Simulation summary

Q: What does DFT (r2SCAN) give for LaPtCd2 (space group Cmcm)?
A: The volume is 23.3 Å³/atom.

Task: estimate the DFT (r2SCAN) result for CaSnN2 (space group P63/mmc).
Answer: hole mass in the heaviest direction 3.00 mₑ, holes' distance to the next band at their edge 0.17 eV, electrons' least distance to the next band, among the states near their edge 0.51 eV and holes' least distance to the next band, among the states near their edge 0.05 eV

Task: estimate the r2SCAN+rVV10 result for Ti2Mo3Si3 (space group Fmm2).
Answer: highest plasma frequency of any direction 2.49 eV

Q: What does DFT (r2SCAN) give for SrMgAl2 (space group Cmcm)?
A: The volume is 26.6 Å³/atom.

Task: estimate the DFT (r2SCAN) result for Mg2Pd4Si (space group P4/mmm).
Answer: volume 15.6 Å³/atom

Task: estimate the DFT (r2SCAN) result for Li12Cd3Al3Sn2 (space group R3m).
Answer: volume 17.3 Å³/atom

Task: estimate the DFT (r2SCAN) result for NaLaGe2Se4 (space group Cm).
Answer: net magnetic moment 0.00 μB/atom

Q: What does r2SCAN, for the best-conducting or the mean polarisation give for CaSn4 (space group Cmmm)?
A: The energy of the lowest plasmon for the best-conducting or the mean polarisation is 13.65 eV.

Task: estimate the hybrid DFT (HSE06) result for Cu2IBr (space group Pnma).
Answer: calculated least direct gap 2.72 eV

Task: estimate the at 0 K, r2SCAN result for NaI3Br3 (space group P1).
Answer: largest clamped Pockels coefficient r 13.93 pm/V, largest clamped n³r 108.7 pm/V and largest clamped n³r over the permittivity along the field 20.77 pm/V

Task: estimate the DFT (r2SCAN) result for Na2ThTi3O9 (space group P-3c1).
Answer: net magnetic moment 0.00 μB/atom

Task: estimate the HSE06+D3 result for tetragonal BiOBr (space group P4/nmm).
Answer: calculated least direct gap 3.30 eV, density 8.45 g/cm³ and energy above competing phases -94 meV/atom
In experiments on it, the smallest direct gap is 3.0 eV (293 K, optical absorption) and the density is 8.082 g/cm³ (tetragonal, E0_1 type).

Q: What does Boltzmann equation in PET-MAD, on a structure that the potential relaxed and DFT didn't give for BiScO4 (space group Cmmm) (temperature: 300)?
A: The mean lattice thermal conductivity at 300 K by the Boltzmann equation in a learned potential is 21.52 W/(m K), the lattice thermal conductivity in its best direction at 300 K by the Boltzmann equation in a learned potential is 30.51 W/(m K), the lattice thermal conductivity in its worst direction at 300 K by the Boltzmann equation in a learned potential is 14.16 W/(m K), the ratio of the best direction's lattice thermal conductivity to the worst's at 300 K by the Boltzmann equation in a learned potential is 2.15, the mean lattice thermal conductivity with one isotope of each element at 300 K by the Boltzmann equation in a learned potential is 21.53 W/(m K) and the mean width of the phonons, as a share of their frequency, at 300 K by the Boltzmann equation in a learned potential is 1.3 %.

Q: What does DFT (r2SCAN) give for Pb2ZnTeO6 (space group Fm-3m)?
A: The electronic permittivity is 5.50, the lowest optical vibration at Γ is -128 cm⁻¹ and the highest vibration at Γ, with the longitudinal shift is 743 cm⁻¹.

Task: estimate the hybrid DFT (HSE06) result for CuBe2GaS4 (space group I-42m).
Answer: calculated band gap 3.41 eV

Q: What does DFT (r2SCAN) give for Pb2(BO3)F (space group P1)?
A: The calculated band gap is 3.43 eV.

Q: What does rev-vdW-DF2 give for Hg2SnF6 (space group P-1)?
A: The formation energy is -1.98 eV/atom.

Task: estimate the hybrid DFT (HSE06) result for SrAc2S2F4 (space group I4/mmm).
Answer: calculated least direct gap 3.13 eV

Task: estimate the DFT-PBEsol result for La2Au2Cd (space group P4/mbm).
Answer: coherence length without defects 467 nm, product of λ and the phonons' mean square energy 48 meV², London penetration depth without defects 64 nm and logarithmic mean energy of the phonons that couple 8.0 meV

Task: estimate the DFT (r2SCAN) result for SrCu2O4 (space group Ibam) (temperature: 300).
Answer: lattice thermal conductivity in its best direction at 300 K by the Boltzmann equation in r2SCAN 23.75 W/(m K), mean lattice thermal conductivity with one isotope of each element at 300 K by the Boltzmann equation in r2SCAN 11.05 W/(m K), share of the heat-carrying phonons' scattering that is by four-phonon collisions at 300 K by the Boltzmann equation in r2SCAN 8 % and free path beyond which half of the heat is carried at 300 K by the Boltzmann equation in r2SCAN 13.5 nm

Task: estimate the hybrid DFT (HSE06) result for TlPbLuF6 (space group F-43m).
Answer: calculated least direct gap 5.43 eV

Task: estimate the DFT (r2SCAN) result for Li8AlN (space group P3m1).
Answer: share of sunlight that a flat surface absorbs 9 %, plasmonic quality −ε1/ε2 at 800 nm 7.16, reflectance at 800 nm 93 %, transmittance of daylight through a film 10 nm thick 79 %, contrast of the reflectance between polarisations at 800 nm 5 points and ratio of the second-greatest to the greatest of the three principal plasma energies 1

Q: What does DD-RSH-CAM with spin-orbit coupling give for CaZn2N2 (space group P-3m1)?
A: The calculated band gap is 2.09 eV.
Experiment gives it a band gap of 1.9 eV (crystalline CaZn2N2, powder, 300 K, optical absorption).

Q: What does DFT (r2SCAN) give for KLaO2 (space group Fd-3m)?
A: The volume is 18.4 Å³/atom.
In experiments on KLaO2 (R-3m), the volume is 18.49 Å³/atom (diffraction).

Q: What does DFT (r2SCAN) give for Th2GeAs (space group R-3m)?
A: The phonon-limited resistivity at 300 K along the best direction in r2SCAN is 18.83 μΩ cm, the ratio of the highest to the lowest resistivity by direction in r2SCAN is 1.1, the phonon-limited resistivity at 77 K by Ziman's formula in r2SCAN is 3.49 μΩ cm, the rise of the phonon-limited resistivity with temperature at 300 K in r2SCAN is 0.35 % per K, the Drude lifetime of the electrons at 300 K is 14.4 fs and the plasma energy in r2SCAN is 4.11 eV.

Task: estimate the DFT (r2SCAN) result for Li7Cu2Au2Si4 (space group P-42m).
Answer: volume 13.4 Å³/atom

Q: What does r2SCAN+rVV10 give for SrAl2Te4 (space group I422)?
A: The volume is 33.0 Å³/atom.

Q: What does r2SCAN+rVV10 give for BeCN2 (space group Pc)?
A: The density-of-states mass of the electrons is 1.11 mₑ, the electron mass in the lightest direction is 0.30 mₑ, the electron mass in the heaviest direction is 13.27 mₑ, the electrons' distance to the next band at their edge is 4.92 eV, the density-of-states mass of the holes is 1.66 mₑ and the hole mass in the lightest direction is 0.38 mₑ.

Q: What does DFT (r2SCAN) give for CaP3 (space group P-1)?
A: The volume is 20.3 Å³/atom.

Q: What does PBE0 give for CsBiAsF7 (space group P1)?
A: The calculated least direct gap is 6.47 eV and the density is 4.44 g/cm³.

Q: What does hybrid DFT (HSE06) give for Ba4PtS3 (space group P4/mmm)?
A: The calculated band gap is 1.72 eV.

Task: estimate the DFT (r2SCAN) result for TaWB3 (space group Cmcm).
Answer: net magnetic moment 0.00 μB/atom